DFT results

With WC, we obtain for ordered Ba₀.₅Sr₀.₅WO₄ (I-4) (remark: doubtful) an electron band mass of 1.95 m₀.

Calculations on α-quartz SiO₂ (P3₂21) (ε = +2% along [0001], all other strain components zero) with HSE06@PBE yield a computed direct band gap of 7.907 eV. In the lab, unstrained SiO2 (P42/mnm) shows an optical gap of 8.75 eV (single crystal, 290 K, optical absorption threshold).

Calculations on a 2D slab of PbSe with GGA-PBE yield a minimum optical phonon frequency ω_min at the Γ point (imaginary modes negative) of 33.00 cm⁻¹.

Calculations on La₂YAl₃O₉ (P-3m1) (-0.8% axial strain in the [11-20] direction) with r2SCAN meta-GGA (remark: doubtful) yield a harmonic average of the effective mass of holes over crystal directions of 0.877 m₀.

With r2SCAN meta-GGA, we obtain for ordered CdSe₀.₂₅Te₀.₇₅ (R3m) an atomic volume of 33.6 Å³/atom.

Calculations on zincblende GaAs (F-43m) (+2% axial strain in the [110] direction) with bond-order (force field) yield a minimum optical phonon frequency ω_min at the Γ point (imaginary modes negative) of 301.5 cm⁻¹.

Calculations on NbO₂ (C2/m) ((001)-plane biaxial strain: +2.25%) with GGA-PBE (remark: doubtful: the average over energy may be far from the value at the Fermi level itself, and can even change the other way) yield a DOS near EF (about ±0.4 eV) of 0.320 states/eV per atom.

With GGA-PBEsol, we obtain for InGaO₃ (R-3) a harmonic average of the effective mass of holes over crystal directions of 1.835 m₀.

With PET-OMAD-S (machine-learned potential), we obtain for Cu₅Hg (P3m1) a compression modulus of 132 GPa.

With RPBE, we obtain for AgTl (P4/mmm) a formation energy from the elements of 0.14 eV per atom.

With r2SCAN meta-GGA, we obtain for Si₃C (R3m) (under 10 GPa) an atomic volume of 13.4 Å³/atom.

With WC, we obtain for Sc₅InN₆ (P-3m1) (remark: doubtful: the gap is so narrow that the bands may be inverted) an electron band mass of 0.34 m₀.